Computed values

Q: What does PBEsol give for K6Au2Se3S (space group R3)?
A: The volume is 33.3 Å³ per atom.

Task: estimate the HSEsol result for Ti2HfRh3 (space group P4/mmm).
Answer: volume 15.1 Å³ per atom

Q: What does MACE-MPA-0 (machine-learned potential) give for GeSi5 (space group Imm2) (under uniaxial strain of +3% in the [001] direction)?
A: The volume is 21.1 Å³ per atom.

Q: What does r²SCAN give for TaCr2N (space group Cmmm)?
A: The volume is 11.6 Å³ per atom.

Task: estimate the BEEF-vdW result for Zr2V3Al (space group R-3m).
Answer: volume 17.0 Å³ per atom

Q: What does r²SCAN give for Ta2W2Ru (space group Fmmm)?
A: The volume is 16.2 Å³ per atom.

Q: What does AM05 give for Zn2BiS (space group R-3m)?
A: The volume is 20.1 Å³ per atom.

Task: estimate the r2SCAN+D4 result for SiC2N4 (space group Pn-3m) (P = 1 GPa).
Answer: volume 20.7 Å³ per atom

Task: estimate the HISS result for CaTiPt2Ga (space group I-4m2).
Answer: volume 19.1 Å³ per atom

Q: What does r²SCAN give for Pb2SnS2Te (space group P-3m1)?
A: The volume is 28.5 Å³ per atom.

Q: What does LDA give for Sn5S4Se (space group R-3m)?
A: The volume is 23.6 Å³ per atom.

Task: estimate the PBEsol result for CaTlO6Cl (space group P312).
Answer: volume 12.6 Å³ per atom

Q: What does PET-MAD-S 1.6 (machine-learned potential) give for wurtzite GaP (-1.5% (11-20) biaxial strain)?
A: The volume is 19.8 Å³ per atom.
Experiment gives unstrained GaP (F-43m) a volume of 20.24 Å³/atom (diffraction).

Q: What does PBEsol give for Cu2HgGeTeSSe2 (space group P1)?
A: The volume is 23.1 Å³ per atom.

Q: What does PBEsol give for La3As2O (space group Immm)?
A: The volume is 24.4 Å³ per atom.

Q: What does r²SCAN give for Cs3RbI4 (space group Cmmm)?
A: The volume is 57.0 Å³ per atom.

Task: estimate the PET-OMAD-S (machine-learned potential) result for ZnAu2Al (space group Cm).
Answer: volume 15.8 Å³ per atom

Task: estimate the MACE-MPA-0 (machine-learned potential) result for Zr2NbRh (space group P4/mmm).
Answer: volume 19.1 Å³ per atom

Q: What does HSEsol give for gamma-TiAl?
A: The volume is 15.7 Å³ per atom.

Task: estimate the HSE06 result for Pt2SeS (space group Fmmm) (under uniaxial strain of -2.25% in the [100] direction).
Answer: volume 19.8 Å³ per atom

Task: estimate the r2SCAN+rVV10 result for WO2F2 (space group Pmc2_1).
Answer: volume 19.2 Å³ per atom

Q: What does r²SCAN give for Ru2ZrGe (space group P4/mmm)?
A: The volume is 15.2 Å³ per atom.

Task: estimate the PBEsol result for LaScNi2Ga2 (space group C2/m).
Answer: volume 17.8 Å³ per atom

Task: estimate the SOGGA11 result for Ag2Al2SSe3 (space group C2).
Answer: volume 24.4 Å³ per atom